Computed values

tetragonal La2Pt2In (space group P4/mbm), aluminum substituting for indium, 1 out of 6
functional: r2SCAN meta-GGA
energy of substitution: 0.50 eV

(100) orthorhombic MgCdZn3Te5 surface (space group Imm2), 8.8 Å thick film
functional: r2SCAN meta-GGA
electron affinity: 3.32 eV

trigonal BeHg2Te3 (space group P3m1), bismuth substituting for tellurium (site 4 of 6), 1 out of 24
functional: DFT-LDA
computed energy of the lowest unoccupied state relative to the highest occupied state: 0.000 eV

monoclinic indium orthotantalate (space group C2)
functional: MACE-MPA-0 (machine-learned potential)
volume: 12.5 Å³ per atom
lab value: InTaO4 (P2/c): volume 11.98 Å³/atom (diffraction)